Si2GeN4 (P21/m), (010) surface, 5.9 Å film by HSE06@PBE -> calculated bandgap energy 2.96 eV
rock-salt cadmium oxide, Al-for-Cd substitution (Al_Cd), 1 of 16 replaced by PBEsol -> ΔE_sub -3.84 eV
(010)-oriented Al3Cu4AgPt2 surface (Cm, #8), 8.4 Å thick by PBE -> E_surf 1.16 J m-2
In4PAs2Sb (Pm, #6), neutral Sb-on-In antisite defect (Sb_In) (next to 1 As, 1 P and 2 Sb), cell size N_atoms = 32 by PBE+D3 (remark: doubtful) -> M_tot per cell 0.334 μB, maximum spin magnetic moment on a single atom 0.122 μB
BaSrF2Cl2 (Imma) by HSE06@PBE -> calculated bandgap energy 7.09 eV
BiLi9Sb2 (Immm, #71) by r2SCAN -> volume 17.9 Å3/atom
TiZrSe4, Sb-for-Se substitution (Sb_Se) (next to 2 Ti and 1 Zr) in a sheet, 1 of 24 replaced by PBEsol -> calculated largest energy gap near the Fermi level 0.262 eV, calculated energy of the lowest unoccupied state relative to the highest occupied state 0.000 eV
RuPdGe2 (P21) by SevenNet-0 (machine-learned potential) -> ΔHf -0.39 eV atom⁻¹
SnK8Si3O12 (Pm, #6) by LDA -> volume 14.1 Å3/atom
HfSSe, I-for-S substitution (I_S) in a sheet, with 8.33% iodine by PBE -> electron work function 4.93 eV
TiSiC2 (P3m1, #156), Sb-for-Si substitution (Sb_Si) (site 1 of 2), 1 of 8 replaced by WC (remark: doubtful) -> M_tot per cell 0.010 μB, maximum spin magnetic moment on a single atom 0.001 μB
(11-20)-oriented Si3C surface (P3m1, #156), 8.4 Å thick by PBEsol (remark: doubtful: the gap is so narrow that the bands may be crossed or inverted) -> calculated smallest direct gap 0.281 eV
SnPb3O4 (Pm, #6), 2D slab, number of layers: 2 by HSE06@PBE -> calculated bandgap energy 2.52 eV
SOD-magnesium oxide by PBE -> length of lattice vector a 5.627 Å, D_calc 2.254 g/cc, average distance from each atom to its closest neighbor 1.989 Å, shortest interatomic distance d_min 1.989 Å [lab value: MgO (periclase, Fm-3m): density 3.56 g/cm³ (synthetic)]
NbWN2I2 (Cm), sheet, 2 layers by PBE+D3(BJ) -> cleavage energy 0.75 J m-2
NbOBrI (C2, #5), 2D slab, number of layers: 2 by PBE+D3(BJ) -> average distance from each atom to its closest neighbor 2.286 Å, thickness between the outermost atoms 11.81 Å, mean interlayer spacing ⟨d⟩ 7.217 Å
ZnPtY2 (P4/mmm, #123), neutral native Y interstitial (Y_i), cell size N_atoms = 32 by r2SCAN -> D(E) averaged from about 0.4 eV below to about 0.4 eV above EF 0.594 states/eV per atom
(001)-oriented tungsten carbide surface (Cmcm, #63), 5.9 Å thick by PBE (remark: doubtful: it includes the strain energy of another functional's geometry) -> E_surf 3.21 J m-2 [lab value: WC (P-6m2): mean surface energy 2.8 J/m²]
hexagonal zirconium ruthenium phosphide by PBEsol -> ΔHf -1.20 eV atom⁻¹
Sn2Si3Ge5 (C2) by PBE+D3(BJ) (remark: doubtful: it includes the strain energy of another functional's geometry) -> ΔHf 0.04 eV atom⁻¹
KLaTi2O6 (I-42m), (100) surface, 10.9 Å film by LDA -> electron affinity 4.18 eV
tetragonal cesium superoxide by MACE-MPA-0 (machine-learned potential) -> volume 24.4 Å3/atom [lab value: volume 24.55 Å³/atom (diffraction)]
NbTaK2O6 (Fm-3m, #225), neutral K vacancy (V_K), cell size N_atoms = 40 by PBEsol (remark: doubtful) -> M_tot per cell 0.155 μB, maximum spin magnetic moment on a single atom 0.007 μB
(100)-oriented HgK2O2 surface (I4/mmm, #139), 7.8 Å thick by PET-OMat-S (machine-learned potential) -> E_surf 0.34 J m-2